Compound & Space group & Case & Functional & Remark & Result & experimental value \\
\hline
Fe-Co-Ni compound Fe3Co2Ni7 & P-4m2, No. 115 & ε_biax = +2.4% in the (001) plane & PBEsol & - & atomic volume 10.8 Å³ per atom & - \\
Sn3Ge3Si6N16 & P1, No. 1 & ε_biax = -0.75% in the (010) plane & r2SCAN & - & E_strained − E_unstrained 1.795 meV atom⁻¹; average in-plane stress (σxx + σyy)/2 (tensile > 0) -2.863 GPa & - \\
Mn-Fe-Ga compound Mn9FeGa16 & R3m, No. 160 & - & PBE & - & theoretical band gap on the k-point mesh, which may exceed the true gap (0 if below 0.1 eV) 0.00 eV & - \\
fcc Ni & - & - & PBE & - & elastic constant C12 157.8 GPa; elastic constant C44 131.9 GPa; maximum site-projected spin moment 0.702 μB; Poisson's ratio (Hill) 0.290; polycrystalline longitudinal sound velocity 6.056 km/s; transverse acoustic velocity vT in polycrystalline form 3.293 km/s & C12 = 150 GPa (fcc, single crystal), C44 = 124.7 GPa (cubic, single crystal, 298 K), ordered moment = 0.6 μB (fcc, for Ni, 0 K, neutron diffraction), Poisson's ratio = 0.31 (fcc), longitudinal speed of sound = 6.04 km/s (polycrystal, 295 K), transverse speed of sound = 3000 m/s (298 K) \\
lithium bismuth vanadium oxide LiBiV2O7 & C2, No. 5 & - & AM05 & - & theoretical smallest direct gap 2.466 eV & - \\
calcium cadmium tin fluoride Ca2CdSnF8 & P4mm, No. 99 & - & HSE06@PBE & - & theoretical VBM–CBM gap 3.35 eV & - \\
WHfSSe3 & P3m1, No. 156 & - & r²SCAN+D3(BJ) & - & density of states within about 0.2 eV of the Fermi energy 0.203 states/eV per atom & - \\
Ni5AuZn6 & Pmmm & - & r2SCAN & - & density of states within about 0.4 eV of the Fermi energy 0.318 states/eV per atom & - \\
Sr-Hf-Cu compound SrHfCu10 & P6/mmm, No. 191 & ε_biax = +0.75% in the (10-10) plane & PBEsol & - & E_strained − E_unstrained 0.578 meV atom⁻¹ & - \\
indium gallium aluminum oxide In2GaAlO6 & R3, No. 146 & ε_biax = -1.2% in the (0001) plane & PBEsol & doubtful & orientationally averaged effective hole mass (harmonic average) 1.797 m₀ & - \\
Ge5SiN8 & R-3m, No. 166 & -3.6% strain along [1-100], no Poisson relaxation & PBEsol & - & E_strained − E_unstrained 22.33 meV atom⁻¹; σ_uniaxial (tensile > 0) -20.73 GPa & - \\
lead tin titanium oxide Pb2SnTiO6 & Fm-3m, No. 225 & at 6 GPa & PBEsol & - & atomic volume 12.4 Å³ per atom & - \\